First-principles data

formula & space group & system & method & result & measured \\
\hline
LaSi$_2$NbO$_8$ & I$\bar{4}$m2 & fixed YSi$_2$NbO$_8$ cell & HSE06 & theoretical minimum direct energy gap 4.005 eV & - \\
Li$_2$RaSiS$_4$ & I$\bar{4}$2m & - & DD-RSH-CAM & theoretical minimum direct energy gap 4.655 eV & - \\
Ti$_4$N$_4$At$_3$Br & Fmm2 & fixed Hf$_4$N$_4$At$_3$Br cell & HSE06+D3(BJ) & theoretical minimum direct energy gap 0.252 eV & - \\
YVS$_4$ & P$\bar{1}$ & - & DD-RSH-CAM & theoretical minimum direct energy gap 3.084 eV & - \\
Ag$_2$In$_2$SeS$_3$ & C2 & +1.5% biaxial strain in (001), no Poisson relaxation & HSE12 & theoretical minimum direct energy gap 1.700 eV; strain energy 4.160 meV/atom; mean in-plane stress σ$_∥$ (positive = tensile) 1.685 GPa & - \\
Te$_3$SeO$_8$ & C2 & - & HSE06 & theoretical minimum direct energy gap 4.180 eV & - \\
CdZn$_4$Se$_5$ & I$\bar{4}$m2 & fixed MgZn$_4$Se$_5$ cell & TPSSh & theoretical minimum direct energy gap 1.924 eV & Cd0.2Zn0.8Se (alloy, zincblende, F-43m): band gap 2.37 eV (film, 300 K, spectroscopic ellipsometry) \\
MgCd2HgS4 & I-42m & +0.5% biaxial strain in the (001) plane & B3LYP+SOC & theoretical minimum direct energy gap 2.407 eV & - \\